Simulation summary

In3GaN2As2 (Pm) / PBEsol / volume: 20 Å³ per atom
Nb (Im-3m) / r²SCAN / volume: 18 Å³ per atom [measured: volume = 18.07 Å³/atom (diffraction)]
Ca2AgSi (Amm2) / PBE / volume: 25 Å³ per atom
quartz-type GeO2 / rigid-ion Morse (force field) / volume: 17 Å³ per atom [measured: volume = 13.54 Å³/atom (298 K, diffraction)]
NaLaO2 (R-3m) / r²SCAN / volume: 16 Å³ per atom
TeO3 (Pnma) / PBE / volume: 12 Å³ per atom [measured: TeO3 (R-3c): volume = 11.35 Å³/atom (diffraction)]
Ti2MoN3 (Immm) / PBEsol / volume: 9 Å³ per atom
GeSnO4 (P21/c) / PBE / volume: 11 Å³ per atom
Ge2SiN4 (Pm) / PBEsol / volume: 12 Å³ per atom
FeB (Pnma) / PBEsol / volume: 8 Å³ per atom [measured: volume = 8.23 Å³/atom (300 K, diffraction)]
Sr4Al6O13 (I-43m) / PBEsol / volume: 16 Å³ per atom
PtSb2 (P-3m1) / PBEsol / volume: 23 Å³ per atom [measured: PtSb2 (Pa-3): volume = 22.28 Å³/atom (diffraction)]
HfSSe (P3m1) / LDA / volume: 22 Å³ per atom
Pb2ZrTiO6 (Pmm2) / PBE / volume: 14 Å³ per atom
omega-phase Hf / MACE-MPA-0 (machine-learned potential) / volume: 22 Å³ per atom [measured: Hf (P63/mmc): volume = 22.35 Å³/atom (diffraction)]
Ta2Nb2CN3 (P3m1) / PET-OMat-S (machine-learned potential) / volume: 11 Å³ per atom
K8SbP5 (Amm2) / PBE+D3(BJ) / volume: 30 Å³ per atom
HfZrC (Pmn21) / LDA / volume: 16 Å³ per atom
HfTiN (Pmn21) / PBE / volume: 14 Å³ per atom
RuNiSi4 (R-3m) / MACE-MPA-0 (machine-learned potential) / volume: 14 Å³ per atom
zinc-blende GaN (F-43m) / SevenNet-0+D3(BJ) (machine-learned potential) / volume: 12 Å³ per atom [measured: GaN (P63mc): volume = 11.52 Å³/atom (diffraction)]
LaYO3 (P3m1) / SevenNet-l3i5+D3(BJ) (machine-learned potential) / volume: 15 Å³ per atom
TiRu2IrO8 (P2/m) / PBE / volume: 11 Å³ per atom
SrZn2PSb (P3m1) / PBEsol / volume: 23 Å³ per atom